zinc monosulfide in R3m, No. 160, +3% biaxial strain in the (0001) plane; PET-OMAD-S (machine-learned potential); V/N 20.0 Å3/atom [measured: unstrained ZnS (10-layer polytype, P63mc): volume 19.76 Å³/atom (diffraction)]
MgLaNS in P4/mmm, No. 123; LAK; calculated smallest direct gap 0.612 eV
Sc2Zn in I4/mmm, No. 139, on the lattice of Hf2Zn; r2SCAN; product of resistivity and electron mean free path in the ab plane 21.18 10⁻¹⁶ Ω m²; c-axis resistivity–mean free path product 13.76 10⁻¹⁶ Ω m²
Sr2Ca2Zn2BiAs3 in Cm, No. 8; PBEsol+D3(BJ) (remark: doubtful: it includes the strain energy of another functional's geometry); formation energy from the elements -0.92 eV per atom
chalcopyrite MgSnAs2; PBEsol (remark: without LO-TO splitting); highest optical phonon frequency at Γ 283 cm-1
Ba2LaNbO6 in C2/m, No. 12, -1% uniaxial strain along [100]; r2SCAN; E(ε) − E(0) 0.791 meV per atom; σ (uniaxial, tension positive) -1.592 GPa
chalcopyrite MgSiP2 in I-42d; r2SCAN; G_VRH 38.43 GPa; VRH Young's modulus 99.37 GPa; elastic modulus C11 130.7 GPa; elastic modulus C12 54.82 GPa; elastic modulus C13 66.87 GPa; elastic modulus C33 89.99 GPa
Na2Mg2AsBi in P4mm, No. 99; r2SCAN; mh* (harmonic average over directions) 0.406 m₀
AgCuAsO4 in I-4, No. 82, +3% shear strain between [100] and [001]; HSE06; magnetic moment per atom 0.14 μB per atom
Mo2SiGe in Pmmm, No. 47; vdW-DF-cx (remark: doubtful: it includes the strain energy of another functional's geometry); formation energy from the elements 0.06 eV per atom
Sc3Pt2 in P-3m1; PBEsol; N(E) within ~0.2 eV of EF 0.533 states/eV per atom; G_VRH 47.40 GPa; VRH Young's modulus 125.5 GPa; elastic modulus C11 175.5 GPa; elastic modulus C12 86.17 GPa; elastic modulus C13 90.86 GPa
VTaP2 in P-3m1, No. 164, on the lattice of VWP2; r2SCAN; average distance from each atom to its closest neighbor 2.389 angstrom; mean bond length between the Ta site and its 6 nearest neighbours 2.488 angstrom